DFT results

## palladium silver oxide (Pd4AgO8) (C2/m, monoclinic)
r2SCAN results
cell length a: 10.64 Å
b lattice parameter: 6.134 Å
lattice constant c: 5.844 Å
ρ: 6.119 g/cm3
⟨dNN⟩: 2.052 Å
conventional unit-cell parameter β: 109.7 deg

## intermetallic AgZn4 (I4/m, tetragonal), (110) face, 8.7 Å thin film
LDA results
remark: doubtful
D(E) averaged from about 0.2 eV below to about 0.2 eV above EF: 0.280 states/eV per atom

## Ga3B2NP4 (R3m, rhombohedral), (11-20) face, 3.4 Å thin film
HSE06 results
calculated smallest direct gap: 2.656 eV

## KAsF6 (C2/m)
r2SCAN results
calculated band gap Eg: 6.57 eV

## AgSnSb (F-43m), neutral H interstitial, 24-atom cell
r2SCAN results
largest atomic shift in the host crystal: 0.685 Å

## Li2OsCl6 (R-3), Al substituting for Os, 1 in 4
OFR2 results
remark: doubtful: it includes the strain energy of another functional's geometry
energy of substitution: -4.49 eV

## intermetallic Mg8AuAl2 (Immm, orthorhombic)
r2SCAN results
D(E) averaged from about 0.4 eV below to about 0.4 eV above EF: 0.312 states/eV per atom

## intermetallic FeCo5Al6 (Cmmm, orthorhombic), (010) face, 6.0 Å thin film
PBEsol+SOC results
D(E) averaged from about 0.2 eV below to about 0.2 eV above EF: 1.027 states/eV per atom
maximum local spin moment: 1.678 Bohr magnetons
largest single-atom μ_orb (magnitude): 0.076 Bohr magnetons

## copper mercury oxide (Cu2HgO4) (I41/a, tetragonal), Ag substitutional on Hg, on 1 of 4 sublattice sites
HSEsol results
calculated maximum bandgap in the neighbourhood of the Fermi energy: 0.889 eV
calculated energy of the lowest unoccupied state relative to the highest occupied state: 0.889 eV
total magnetization of the cell: 1 Bohr magnetons
maximum local spin moment: 0.502 Bohr magnetons

## zirconium copper nitride (Zr4CuN2) (P21/m, monoclinic), W substitutional on Zr (16-fold site), on 1 of 16 sublattice sites
r2SCAN results
D(E) averaged from about 0.4 eV below to about 0.4 eV above EF: 0.411 states/eV per atom

## cobalt selenide (Co2Se3) (R-3c, rhombohedral), (0001) face, 7.7 Å thin film
PBEsol results
work function Φ: 5.11 eV

## intermetallic CoNi2RuCu3 (Imm2, orthorhombic)
PBEsol results
formation energy per atom: 0.18 eV atom⁻¹

## GaAsO4 (C2221), (110) surface, 10.0 Å film
LAK results
remark: doubtful: it includes the strain energy of another functional's geometry
surface formation energy: 0.88 J/m2

## Zr6PtPd (Pm-3), neutral Zr-on-Pd antisite, 32-atom cell, from the pure elements
r2SCAN results
ΔEf: 2.03 eV

## Pb4S3Te (Cm), Sb substituting for Pb (site 2 of 3), 12.5% Sb
rVV10 results
calculated energy of the lowest unoccupied state relative to the highest occupied state: 0.000 eV

## intermetallic Sc3Ru2Pt (P-3m1, trigonal), neutral Pt vacancy defect, 36-atom supercell
PBEsol results
D(E) averaged from about 0.4 eV below to about 0.4 eV above EF: 0.506 states/eV per atom

## Ti4Fe5Al (P4/mmm), (110) surface, 4.1 Å film
r2SCAN results
remark: doubtful
D(E) averaged from about 0.2 eV below to about 0.2 eV above EF: 0.856 states/eV per atom
spin polarization near the Fermi level: -41.92 %
maximum local spin moment: 2.461 Bohr magnetons

## chalcopyrite ZnGeP2 (I-42d, tetragonal)
HISS results
volume: 19.8 Å³/atom
measured: volume 20.05 Å³/atom (diffraction)

## yttrium copper silicide (Y2Cu3Si) (Pmm2, orthorhombic), In substitutional on Si, on 1 of 4 sublattice sites
r2SCAN+SOC results
energy of substitution: 0.78 eV

## calcium zinc oxide (Ca3ZnO4) (Cmmm, orthorhombic), neutral O vacancy defect (next to 5 Ca and 1 Zn), 32-atom simulation cell, with respect to the elemental phases
r2SCAN results
ΔEf: 6.29 eV

## PdSO4 (C2/c, monoclinic), P substitutional on O (site 2 of 2), on 1 of 32 sublattice sites
HSE06 results
calculated maximum bandgap in the neighbourhood of the Fermi energy: 2.179 eV
calculated energy of the lowest unoccupied state relative to the highest occupied state: 2.179 eV
total magnetization of the cell: 1 Bohr magnetons
maximum local spin moment: 0.390 Bohr magnetons

## L10 AlTi, Pb substitutional on Al, on 1 of 16 sublattice sites
r2SCAN results
cell length a: 2.828 Å
lattice constant c: 4.079 Å
average distance from the dopant site to its 12 nearest neighbors: 2.926 Å
ΔV/V (per-atom volumes): 1.586 %

## strontium tin oxide (Sr4SnO6) (R-3c, rhombohedral)
r2SCAN results
remark: doubtful
hole conductivity effective mass (directional harmonic mean): 5.333 m₀

## beryllium thallium bromide (BeTlBr3) (C2/m, monoclinic), (001) face, 10.8 Å thin film
PBEsol results
calculated smallest direct gap: 3.639 eV